{"formula": "orthorhombic SrCaTiMnO₆", "sg": "Pmmm", "xc": "r2SCAN", "magnetic moment per atom [μ_B/atom]": 0.3}
{"formula": "NbTiS4", "case": "sheet, on the lattice of NbWS4", "xc": "PBE", "magnetic moment per atom [μ_B/atom]": 0.2}
{"formula": "triclinic Ba₂LaRuO₆", "sg": "P1̄", "xc": "r2SCAN", "magnetic moment per atom [μ_B/atom]": 0.3}
{"formula": "rhombohedral bismuth ferrite", "case": "biaxially strained by +2.25% in the (0001) plane, cell otherwise fixed", "measured": "BiFeO3 (perovskite): saturation moment per atom 0.01 μB (in a saturating field, 5 K, weak ferromagnetism of canted antiferromagnet, epitaxial film, SQUID magnetometry)", "xc": "r2SCAN", "magnetic moment per atom [μ_B/atom]": 0.0}
{"formula": "L12 Pd3Fe", "sg": "Pm-3m", "measured": "saturation moment per atom 1.1 μB (magnetic induction)", "xc": "PBE", "magnetic moment per atom [μ_B/atom]": 1.1}
{"formula": "TlCrS2O8", "sg": "P321", "xc": "r2SCAN", "magnetic moment per atom [μ_B/atom]": 0.0}
{"formula": "tetragonal Mn₂Fe₂PtNi₅", "sg": "P4mm", "case": "-0.5% strain applied along the [001] axis", "xc": "PBEsol", "magnetic moment per atom [μ_B/atom]": 1.6}
{"formula": "trigonal HfNbTiO₆", "sg": "P3m1", "xc": "LDA", "magnetic moment per atom [μ_B/atom]": 0.1}
{"formula": "orthorhombic manganese silicon nitride (MnSiN₂)", "sg": "Pna2₁", "xc": "PBEsol", "magnetic moment per atom [μ_B/atom]": 0.0}
{"formula": "tetragonal Ca₂Mn₂N", "sg": "P4/mmm", "case": "-1% (001) biaxial strain", "xc": "PBE", "magnetic moment per atom [μ_B/atom]": 0.0}
{"formula": "orthorhombic VSnS₄", "sg": "Cmmm", "case": "pressure: 1.5 GPa", "xc": "PBEsol", "magnetic moment per atom [μ_B/atom]": 0.2}
{"formula": "monoclinic ordered Cd₂FeSe₁.₅Te₁.₅", "sg": "Pm", "xc": "PBE", "magnetic moment per atom [μ_B/atom]": 0.7}
{"formula": "B2 CoFe", "sg": "Pm3̄m", "measured": "saturation moment per atom 2.4 μB (nearly complete atomic order)", "xc": "PBE", "magnetic moment per atom [μ_B/atom]": 2.3}
{"formula": "monoclinic Li₄FeOsO₆", "sg": "C2", "xc": "r2SCAN", "magnetic moment per atom [μ_B/atom]": 0.2}
{"formula": "hexagonal Cr₂SbTe", "sg": "P6̄m2", "case": "-2.4% (0001) biaxial strain", "xc": "PBEsol", "magnetic moment per atom [μ_B/atom]": 1.5}
{"formula": "AgFe3F10", "sg": "Cc", "xc": "PBE+U", "magnetic moment per atom [μ_B/atom]": 0.0}
{"formula": "monoclinic BaMoP₂O₈", "sg": "C2/m", "xc": "revTPSS", "magnetic moment per atom [μ_B/atom]": 0.2}
{"formula": "ordered TiCl₁.₅Br₁.₅", "case": "2D sheet", "xc": "PW91", "magnetic moment per atom [μ_B/atom]": 0.2}
{"formula": "tetragonal RuWO₅", "sg": "I4mm", "case": "+0.75% [100]/[001] shear strain", "xc": "PBE", "magnetic moment per atom [μ_B/atom]": 0.0}
{"formula": "orthorhombic MnFePtNi₅", "sg": "Amm2", "xc": "PBE", "magnetic moment per atom [μ_B/atom]": 1.2}
{"formula": "tetragonal HgMnTe₂", "sg": "P4̄m2", "case": "+1.5% (001) biaxial strain", "xc": "HSE03", "magnetic moment per atom [μ_B/atom]": 0.0}
{"formula": "hexagonal ordered Ru₂Ge₀.₅Si₀.₅", "sg": "P6̄m2", "xc": "PBEsol", "magnetic moment per atom [μ_B/atom]": 0.2}
{"formula": "monoclinic Mn₂PBr", "sg": "Cm", "case": "[100] axis strained by +2%, remaining dimensions unchanged", "xc": "HSEsol", "magnetic moment per atom [μ_B/atom]": 0.0}
{"formula": "orthorhombic MnFe₂Co₄Ni₅", "sg": "Pmmm", "case": "+2.4% strain applied along the [001] axis", "xc": "PBEsol", "magnetic moment per atom [μ_B/atom]": 1.4}